Relaxed structures from a DFT study of interstitial Ar in MoTe2 (P63/mmc)

They can include metastable forms and reference structures, such as a clean host or a free molecule. Learned potentials proposed many of the starting structures, and made any amorphous part.

A periodic cell (ArMo18Te36, charge -1, net moment 1 μB), relaxed in DD-RSH-CAM with forces of up to 0.11 eV/Å left:
55
Lattice="10.6266 0 0 5.3133 9.2029 0 0 0 14.1809" pbc="T T T"
Te 7.137 4.127 1.616
Te 12.303 7.1 1.597
Te 1.958 1.132 1.696
Te 8.701 1.126 1.725
Te 10.6 4.152 1.656
Te 5.326 6.974 1.725
Te 8.897 7.103 1.653
Te 5.377 0.98 1.814
Te 3.537 4.169 1.816
Ar 0.019 0.009 3.529
Mo 3.605 2.082 3.527
Mo 7.054 2.27 3.525
Mo 10.644 2.312 3.529
Mo 5.49 4.978 3.53
Mo 8.856 5.113 3.528
Mo 12.24 5.172 3.529
Mo 10.603 8.008 3.526
Mo 13.827 7.978 3.528
Mo 7.326 8.058 3.526
Te 5.379 0.978 5.238
Te 3.537 4.166 5.242
Te 8.698 1.127 5.327
Te 5.325 6.974 5.335
Te 1.96 1.13 5.359
Te 7.139 4.123 5.439
Te 10.599 4.153 5.402
Te 8.898 7.104 5.4
Te 12.302 7.1 5.458
Te 3.547 2.046 8.838
Te 7.077 2.046 8.84
Te 10.626 2.042 8.839
Te 5.31 5.11 8.838
Te 12.398 5.109 8.845
Te 7.08 8.182 8.841
Te 10.624 8.184 8.845
Te 14.168 8.181 8.844
Te 8.855 5.112 8.852
Mo 1.775 1.027 10.619
Mo 5.317 1.029 10.62
Mo 8.856 1.03 10.619
Mo 3.549 4.092 10.617
Mo 7.079 4.09 10.618
Mo 10.634 4.086 10.619
Mo 5.318 7.157 10.619
Mo 8.855 7.168 10.618
Mo 12.398 7.16 10.618
Te 3.546 2.048 12.399
Te 7.08 2.045 12.398
Te 10.626 2.04 12.398
Te 5.309 5.107 12.398
Te 8.854 5.112 12.385
Te 12.4 5.108 12.392
Te 7.082 8.182 12.397
Te 10.624 8.182 12.392
Te 14.169 8.18 12.393

A periodic cell (ArMo18Te36, charge +2), relaxed in DD-RSH-CAM:
{"group": "P-1", "cell": {"a": 10.627, "b": 10.627, "c": 14.181, "alpha": 90.0, "beta": 90.0, "gamma": 120.0}, "sites": [["Ar", "1h", 0.5, 0.5, 0.5], ["Mo", "2i", 0.05, 0.2745, 0.2288], ["Mo", "2i", 0.0551, 0.6113, 0.2339], ["Mo", "2i", 0.0553, 0.9449, 0.234], ["Mo", "2i", 0.2741, 0.0498, 0.7711], ["Mo", "2i", 0.2748, 0.7245, 0.7711], ["Mo", "2i", 0.2766, 0.3882, 0.7671], ["Mo", "2i", 0.3877, 0.6127, 0.2324], ["Mo", "2i", 0.3885, 0.2767, 0.2329], ["Mo", "2i", 0.389, 0.9452, 0.2339], ["Te", "2i", 0.0531, 0.6084, 0.8936], ["Te", "2i", 0.0533, 0.9462, 0.8939], ["Te", "2i", 0.0544, 0.2775, 0.8897], ["Te", "2i", 0.0557, 0.2778, 0.6396], ["Te", "2i", 0.0558, 0.6132, 0.6421], ["Te", "2i", 0.056, 0.9431, 0.6417], ["Te", "2i", 0.2665, 0.3835, 0.3525], ["Te", "2i", 0.2776, 0.723, 0.1101], ["Te", "2i", 0.2781, 0.0549, 0.1103], ["Te", "2i", 0.2783, 0.7225, 0.3604], ["Te", "2i", 0.2785, 0.3887, 0.1091], ["Te", "2i", 0.2786, 0.0564, 0.3604], ["Te", "2i", 0.3821, 0.6172, 0.6472], ["Te", "2i", 0.3828, 0.2658, 0.6473], ["Te", "2i", 0.3859, 0.9433, 0.6421], ["Te", "2i", 0.3879, 0.6115, 0.8909], ["Te", "2i", 0.388, 0.2777, 0.891], ["Te", "2i", 0.3909, 0.9463, 0.8935]]}
